Computed values

1. Pb2ScTaO6 [P4/mmm]: r2SCAN mean atomic volume 13.5 Å³ per atom
2. Y2Mn2AlSb [Amm2]: PBEsol mean atomic volume 20.3 Å³ per atom
3. zinc-blende BP [F-43m, no. 216]: CHGNet 0.3.0 (machine-learned potential) mean atomic volume 11.7 Å³ per atom; vs measured: volume = 11.68 Å³/atom (diffraction)
4. P4S5 [P21/m, no. 11]: rev-vdW-DF2 mean atomic volume 22.5 Å³ per atom; vs measured: volume = 23.20 Å³/atom (diffraction)
5. InBN2 [R-3m]: PET-OMat-S (machine-learned potential) mean atomic volume 9.1 Å³ per atom
6. CuGaS2 [Amm2, no. 38]: WC mean atomic volume 18.7 Å³ per atom; vs measured: CuGaS2 (I-42d): volume = 18.72 Å³/atom (diffraction)
7. Ga2NAs [P3m1], -1.2% biaxial strain in the (0001) plane: PBE mean atomic volume 17.3 Å³ per atom
8. In2O3 [P-421c]: MACE-MPA-0 (machine-learned potential) mean atomic volume 16.1 Å³ per atom; vs measured: In2O3 (R-3c): volume = 12.61 Å³/atom (diffraction)
9. Rb3NiO3 [P21/c, no. 14]: PBE+U mean atomic volume 20.5 Å³ per atom
10. In4AsSb3 [P-4m2, no. 115]: r2SCAN mean atomic volume 33.5 Å³ per atom
11. hexagonal GeSb4Te7 [P-3m1, no. 164], -2% biaxial strain in the (0001) plane: rev-vdW-DF2 mean atomic volume 31.1 Å³ per atom
12. GeC [P63/mmc], at 2 GPa: LDA mean atomic volume 14.7 Å³ per atom
13. WMo2ReS8 [Pmm2, no. 25], +1.2% uniaxial strain along [010]: GFN1-xTB (tight binding) (remark: doubtful: it relaxed to a cell whose proportions differ from the given one's by over 8%) mean atomic volume 17.6 Å³ per atom
14. GaAl2 [P-3m1, no. 164]: PET-OMAD-S (machine-learned potential) mean atomic volume 16.5 Å³ per atom
15. 4H-Ag [P63/mmc, no. 194]: SCC-DFTB (tight binding) mean atomic volume 19.3 Å³ per atom; vs measured: volume = 18.04 Å³/atom (diffraction)
16. Na3Cl2Br [P-6m2]: PBEsol mean atomic volume 23.6 Å³ per atom
17. AlGa5N6 [P3m1]: PBE mean atomic volume 11.6 Å³ per atom
18. Hf2ZrNbO8 [C222, no. 21]: MACE-MPA-0 (machine-learned potential) mean atomic volume 14.2 Å³ per atom
19. ZnSiO3 [R32, no. 155], +3.6% uniaxial strain along [0001]: SevenNet-0 (machine-learned potential) mean atomic volume 9.4 Å³ per atom; vs measured: unstrained ZnSiO3 (C2/c): volume = 11.05 Å³/atom (diffraction)
20. CaAl2 [I4/mmm]: PBE mean atomic volume 22.5 Å³ per atom; vs measured: CaAl2 (Fd-3m): volume = 21.49 Å³/atom (diffraction)
21. cubic BaTiO3 [Pm-3m, no. 221], +1% uniaxial strain along [111]: PET-MAD-S 1.6 (machine-learned potential) mean atomic volume 12.8 Å³ per atom; vs measured: unstrained BaTiO3 (Pm-3m): volume = 13.14 Å³/atom (298 K, diffraction)
22. TaNbSe5 [P2/m, no. 10]: PBEsol mean atomic volume 27.5 Å³ per atom
23. CrCoNi2B4 [Pm, no. 6]: MACE-MPA-0 (machine-learned potential) mean atomic volume 8.0 Å³ per atom
24. R8 Ge [R-3]: Tersoff (force field) mean atomic volume 20.9 Å³ per atom; vs measured: Ge (Fd-3m): volume = 22.63 Å³/atom (diffraction)